{"formula": "Mn2BaAs2", "sg": "I4/mmm, #139", "case": "(001) in-plane biaxial strain of +1%, no out-of-plane cell relaxation", "xc": "GGA-PBEsol", "remark": "doubtful", "average DOS within approximately ±0.2 eV of the Fermi level [states/eV per atom]": 0.169}
{"formula": "AlGa2InAs4", "sg": "Cm, #8", "xc": "DFT-LDA", "harmonic mean of the directional hole effective masses [mₑ]": 0.086}
{"formula": "brannerite-type Ti2ThO6", "xc": "r2SCAN+D3(BJ)", "⟨ε_∞⟩": 5.052, "zero-frequency electronic refractive index (directional average)": 2.248}
{"formula": "AgCu", "sg": "P4/mmm", "case": "-3% uniaxial strain along [001]", "xc": "r2SCAN meta-GGA", "remark": "doubtful: the k-mesh, or the interpolation on it, may be too coarse", "lattice parameter a [Å]": 2.812, "lattice constant c [Å]": 3.642}
{"formula": "VTaO5", "sg": "P2/m, #10", "case": "ε_biax = +3% in the (001) plane", "xc": "GLLB-SC", "remark": "doubtful", "electron band mass [mₑ]": 1.71}
{"formula": "Al6NP2As3", "sg": "P3m1, #156", "xc": "MACE-MPA-0 (machine-learned potential)", "elastic tensor component C44 [GPa]": 34.92, "polycrystalline Poisson's ratio ν (Hill average)": 0.354, "Vickers hardness H_V from an empirical formula [GPa]": 4.171, "v_L (polycrystal) [km/s]": 6.226, "polycrystalline shear wave velocity [km/s]": 2.962, "Debye characteristic temperature from elastic data [K]": 363.4}
{"formula": "cubic GeTe", "sg": "Fm-3m", "xc": "MACE-MPA-0 (machine-learned potential)", "V/N [Å^3/atom]": 27, "experiment": "volume = 27.16 Å³/atom (diffraction)"}
{"formula": "ScS", "sg": "Fm-3m, #225", "case": "using the SmS cell parameters", "xc": "r2SCAN+rVV10", "average DOS within approximately ±0.2 eV of the Fermi level [states/eV per atom]": 0.787, "average Fermi velocity [10⁵ m/s]": 5.299}
{"formula": "Zn2CaP2", "sg": "P-3m1, #164", "case": "ε_biax = +1.5% in the (10-10) plane", "xc": "GGA-PBE", "calculated bandgap [eV]": 0.6}
{"formula": "Sb4S4BrI3", "sg": "Pm, #6", "xc": "DFT-LDA", "calculated lowest direct bandgap [eV]": 1.363}
{"formula": "Au4Co4YLaAs4", "sg": "Pm, #6", "case": "uniaxial [100] strain of +2%", "xc": "PW91", "average DOS within approximately ±0.4 eV of the Fermi level [states/eV per atom]": 0.745, "spin polarization near the Fermi level [%]": -26.06, "largest local magnetic moment (spin contribution) [μ_B]": 0.726}
{"formula": "SnBi2Te4", "sg": "I-4m2", "case": "-0.5% uniaxial strain along [001]", "xc": "MACE-MPA-0 (machine-learned potential)", "total energy per atom referenced to zero strain [meV atom⁻¹]": 0.204, "uniaxial stress σ (positive in tension) [GPa]": -0.370}
{"formula": "MnCaSi", "sg": "P4/nmm, #129", "xc": "r2SCAN meta-GGA", "remark": "doubtful: it includes the strain energy of another functional's geometry", "formation energy from the elements [eV/atom]": -0.4}
{"formula": "Ga4PAs3", "sg": "Amm2, #38", "case": "uniaxial [100] strain of +2.4%", "xc": "GGA-PBE", "total energy per atom referenced to zero strain [meV atom⁻¹]": 4.210, "uniaxial stress σ (positive in tension) [GPa]": 2.480}
{"formula": "SnAg3", "sg": "Pm-3m, #221", "case": "using the Pt3Sn cell parameters", "xc": "MS2", "calculated bandgap [eV]": 0.0, "experiment": "unstrained SnAg3 (Pmmn): band gap = 0 eV (a metal, no gap)"}
{"formula": "WNb2Ta2P5", "sg": "R-3m, #166", "xc": "PET-OMat-S (machine-learned potential)", "V/N [Å^3/atom]": 16}
{"formula": "NbHf2AlO8", "sg": "I-4, #82", "xc": "TPSS", "remark": "doubtful: it includes the strain energy of another functional's geometry", "formation energy from the elements [eV/atom]": -3.2}
{"formula": "gamma-CuTi", "sg": "P4/nmm, #129", "case": "under an applied pressure of 6 GPa", "xc": "GGA-PBE", "V/N [Å^3/atom]": 14, "experiment": "CuTi (P4/nmm) at ambient pressure: volume = 14.22 Å³/atom (diffraction)"}
{"formula": "GeSi3", "sg": "Pm, #6", "case": "(001) in-plane biaxial strain of -4.5%, no out-of-plane cell relaxation", "xc": "GGA-PBE", "average nearest-neighbour interatomic distance [Å]": 2.307, "minimum first-shell coordination distance d_min of Ge [Å]": 2.335, "d_max from Ge to its first coordination shell [Å]": 2.382}
{"formula": "SnSi3", "sg": "P-4m2, #115", "xc": "GFN1-xTB (tight binding)", "lowest zone-centre optic mode frequency (negative when imaginary) [cm-1]": 74.04}
{"formula": "Si5Ge2CSn2", "sg": "Imm2, #44", "case": "under an applied pressure of 1.5 GPa", "xc": "GGA-PBEsol", "d_max from Ge to its first coordination shell [Å]": 2.419, "dilatation ΔV/V [%]": -1.725}
{"formula": "orthorhombic perovskite FeTiO3", "case": "ε_biax = +1% in the (100) plane", "xc": "GGA-PBEsol", "remark": "not the ground state", "V/N [Å^3/atom]": 10, "experiment": "unstrained FeTiO3 (R-3): volume = 10.53 Å³/atom (diffraction)"}
{"formula": "SnGeCO", "sg": "P3m1, #156", "xc": "GGA-PBEsol", "formation energy from the elements [eV/atom]": 0.1}
{"formula": "TiMg2GeO6", "sg": "R3, #146", "xc": "GGA-PBEsol", "remark": "doubtful: it includes the strain energy of another functional's geometry", "formation energy from the elements [eV/atom]": -2.6}